Calculated properties

* monoclinic GdSb8B7F64 (Cm, #8): DFT-HSE06 calculated lowest direct bandgap 6.24 eV
* Tl3InZr2O10 (Pmn21): DFT-HSE06 calculated lowest direct bandgap 1.87 eV, calculated band gap with SOC 1.86 eV
* SrGdScZrS6 (Pmc21): DFT-HSE06 calculated lowest direct bandgap 1.02 eV
* monoclinic SnCaK2O4 (P2/c, #13): DFT-HSE06 calculated lowest direct bandgap 4.38 eV, calculated density 4.18 g/cm^3, energy relative to the most stable decomposition products -13 meV/atom
* triclinic Hf3In3CuNa2S12 (P-1, #2): DFT-HSE06 calculated lowest direct bandgap 2.10 eV
* monoclinic ZrO2: DFT-HSE06 calculated lowest direct bandgap 5.26 eV [experiment: smallest direct gap 5.3 eV (monoclinic, electron energy loss spectroscopy)]
* YCuMg3S5 (Pnnm): DFT-HSE06 calculated lowest direct bandgap 2.50 eV
* orthorhombic GaMg2LiTe4 (Pmn21, #31): DFT-HSE06 calculated lowest direct bandgap 2.82 eV, calculated band gap with SOC 2.34 eV
* hexagonal ZrSe2 (P63/mmc, #194): DFT-HSE06 calculated lowest direct bandgap 0.70 eV, calculated band gap with SOC 0.54 eV, calculated density 5.03 g/cm^3, energy relative to the most stable decomposition products 44 meV/atom [experiment: ZrSe2 (1T, P-3m1): band gap 1.1 eV; ZrSe2 (P-3m1): smallest direct gap 1.61 eV; ZrSe2 (hexagonal, P-3m1): density 5.48 g/cm³]
* trigonal Sn2InCuPd2Hf3 (P3m1, #156): DFT-HSE06 calculated lowest direct bandgap 1.10 eV, calculated band gap with SOC 0.29 eV
* hexagonal W3B2S9 (P-62m, #189): HSE06+D3 calculated lowest direct bandgap 1.27 eV, calculated band gap with SOC 1.04 eV, calculated density 6.04 g/cm^3, energy relative to the most stable decomposition products 43 meV/atom
* monoclinic MgSi16As20 (C2/m, #12): DFT-HSE06 calculated lowest direct bandgap 1.04 eV
* orthorhombic CaLi2O2 (Pnma, #62): DFT-r2SCAN calculated lowest direct bandgap 4.84 eV
* orthorhombic SiTeCl2 (Cmcm, #63): DFT-HSE06 calculated lowest direct bandgap 3.31 eV, calculated band gap with SOC 3.05 eV, calculated density 2.36 g/cm^3, energy relative to the most stable decomposition products 39 meV/atom
* tetragonal GdLiCl4 (I41/a, #88): DFT-HSE06 calculated lowest direct bandgap 5.81 eV
* monoclinic TiZr2Ba2O8 (Cm, #8): DFT-HSE06 calculated lowest direct bandgap 4.43 eV, calculated band gap with SOC 4.17 eV